First-principles data

Formula & Space group & Case & Functional & Remark & Result & observed \\
\hline
Pt₃Ag₂IrMo₂ & Pmm2 & uniaxially strained by -1% along [001] & DFT (r2SCAN) & - & longest Pt bond length in the first coordination shell 2.835 Å; average strain perpendicular to the loading direction 0.324 % & - \\
SbS2 & C2/m & +3% biaxial strain in the (001) plane & DFT (LDA) & - & reciprocal of the direction-averaged inverse hole effective mass 0.331 m₀ & - \\
CsH₅P₂O₈ & P1̄ & under biaxial strain of +1.5% in the (100) plane & DFT (r2SCAN) & - & mean atomic volume 12.3 A^3/atom & unstrained CsH5P2O8 (P-1): volume 12.22 Å³/atom (diffraction) \\
CH3Br & Cmc21 & - & AFQMC & - & cohesive energy per atom 3.408 eV per atom & - \\
chloranil (C₆Cl₄O₂) & - & at p = 3 GPa & r2SCAN+D3(BJ) & without LO-TO splitting & highest optical phonon frequency at Γ 1717 cm^-1 & C6Cl4O2 (P21/c) at ambient pressure: highest zone-centre phonon 1690 cm⁻¹ (powder, FTIR absorption) \\
In₂Sc₂P₃F₃ & C2 & uniaxially strained by -1.5% along [010] & hybrid DFT (HSE06) & - & theoretical band gap Eg 1.19 eV & - \\
Ni₂Mn₃Cr & Amm2 & at p = 4 GPa & DFT (PBEsol) & - & density of electronic states g(E) within roughly 0.2 eV on either side of the Fermi level 1.303 states/eV per atom & - \\
ordered NaLiSe₀.₅Te₀.₅ & P4mm & - & DFT (r2SCAN) & doubtful: two programs disagree under PBEsol & reciprocal of the direction-averaged inverse hole effective mass 0.726 m₀ & - \\
Ni₄PtMn₂Fe & Pmmm & - & hybrid DFT (HSE06) & not the ground state; doubtful: it relaxed to a cell whose proportions differ from the given one's by over 8% & mean atomic volume 12.8 A^3/atom & - \\
ZnAgAu₂ & P4/mmm & - & SevenNet-l3i5 (machine-learned potential) & - & enthalpy of formation -0.17 eV per atom & - \\
ScGaN2 & Cm & on the lattice of ScAlN2 & B3LYP & - & theoretical band gap Eg 2.37 eV & - \\
Fe2Ni9Pb & P4/mmm & on the lattice of Fe2Ni9Ge & r2SCAN+rVV10 & - & theoretical band gap Eg 0.00 eV & - \\
Sc2ZrPd & P4/mmm & -0.5% biaxial strain in the (001) plane & DFT (PBEsol) & - & mean Fermi speed 3.005 10⁵ m/s; strain energy 0.357 meV/atom; mean in-plane stress σ∥ (positive = tensile) -0.689 GPa & - \\
AgGaSe2 & Aem2 & - & hybrid DFT (HSE06) & - & theoretical band gap Eg 0.44 eV & AgGaSe2 (I-42d): band gap 1.8 eV \\
IrSeBr & Pmmn & at p = 2 GPa & r2SCAN+rVV10 & - & mean atomic volume 22.1 A^3/atom & - \\
Fe5Ge & P-3m1 & -1% biaxial strain in the (11-20) plane & DFT (r2SCAN) & - & theoretical band gap Eg 0.00 eV & - \\
WCuRbO₄ & I4̄ & under biaxial strain of -3% in the (001) plane & hybrid DFT (HSE06) & - & theoretical direct band gap 3.690 eV; strain energy 5.419 meV/atom; mean in-plane stress σ∥ (positive = tensile) -1.370 GPa & - \\
21H-SiC & P3m1 & +1% biaxial strain in the (0001) plane & r2SCAN+D3(BJ) & - & strain energy 3.958 meV/atom; mean in-plane stress σ∥ (positive = tensile) 6.078 GPa & - \\
AlPd₃Ag₅ & Imm2 & under biaxial strain of -1.2% in the (010) plane & DFT (r2SCAN) & - & longest Al bond length in the first coordination shell 2.981 Å; (010) out-of-plane strain 1.718 % & - \\
Pd₅Ni₂ & C2/m & - & MACE-MPA-0 (machine-learned potential) & - & enthalpy of formation 0.03 eV per atom & - \\
Cu₁₁Ir & P6̄2m & - & BEEF-vdW & - & theoretical band gap Eg 0.00 eV & - \\
GaHgGd & P6₃/mmc & - & OFR2 & - & theoretical band gap Eg 0.00 eV & - \\
Bi₂NiRuTi₂ & I4̄2d & under biaxial strain of -0.8% in the (001) plane & PBE0-1/3 & - & theoretical direct band gap 1.794 eV & - \\
guanajuatite (Bi₂Se₃) & - & under biaxial strain of -1.5% in the (001) plane & MACE-MPA-0 (machine-learned potential) & - & mean atomic volume 29.5 A^3/atom & unstrained Bi2Se3 (Pnma): volume 28.11 Å³/atom (diffraction) \\
TaMo3SSe7 & Pm & - & HSE06+D3(BJ) & - & theoretical band gap Eg 0.00 eV & - \\
MnAgNaH₆ & F4̄3m & - & rSCAN & - & net magnetization 0.33 μB/atom & - \\
ramsdellite TiO₂ & - & uniaxially strained by -1.5% along [010] & DFT (PBEsol) & - & electron effective mass m* 2.38 m₀ & unstrained TiO2 (anatase, I41/amd): electron mass 1 m_e (approximate) \\
CuY₄O₇ & C2/m & - & PBEsol+DMFT & doubtful: the run may have ended in a false, metastable or unconverged electronic or spin state & largest long-lived d-shell local moment in the paramagnetic state 0.213 μB; maximum short-time (τ = 0) d-shell moment 0.797 μB; quasiparticle mass renormalization 2.025 & - \\
MnGeSe₄ & P2/m & AFM, alternating (010) planes & DFT (LDA) & - & density of electronic states g(E) within roughly 0.4 eV on either side of the Fermi level 0.467 states/eV per atom; largest local spin magnetic moment μ_spin 2.576 μB & - \\
ordered BaZnGe₀.₅Sn₀.₅ & P6̄m2 & - & DFT (r2SCAN) & - & mean atomic volume 29.7 A^3/atom & - \\
Ga4AlB3Sb8 & Pmm2 & - & DFT (r2SCAN) & - & theoretical band gap Eg 0.00 eV & - \\
β-HgS & F4̄3m & - & sX-LDA & - & mean atomic volume 25.5 A^3/atom & volume 25.05 Å³/atom (diffraction) \\